Computed values

Within r2SCAN, Ag2BeSiS4 (I-4) is found to have a volume of 19.1 Å³/atom.

Within r2SCAN, Zn₂GeSiN₄ (#4) is found to have a volume of 10.8 Å³/atom.

emplectite (BiCuS₂) was studied in r²SCAN+rVV10, where its volume equals 21.6 Å³/atom. As measured, BiCuS2 (Pnma) has a volume of 21.81 Å³/atom (diffraction).

Within r2SCAN, L12 TiZn₃ is found to have a volume of 14.6 Å³/atom. In the lab, TiZn3 (Pm-3m) shows a volume of 15.20 Å³/atom (diffraction).

Within r²SCAN+rVV10, LiHg₂GaS₄ (#82) is found to have a volume of 22.3 Å³/atom.

Within r2SCAN, Ca₂Ir₂Si (#15) is found to have a volume of 20.2 Å³/atom. Experimentally, it has a volume of 20.21 Å³/atom (diffraction).

Ti2S3 (C2/m) (no spin) was studied in r2SCAN, where its volume equals 17.4 Å³/atom.

Th₂AlSi₂ (#127) was studied in r2SCAN, where its volume equals 22.3 Å³/atom.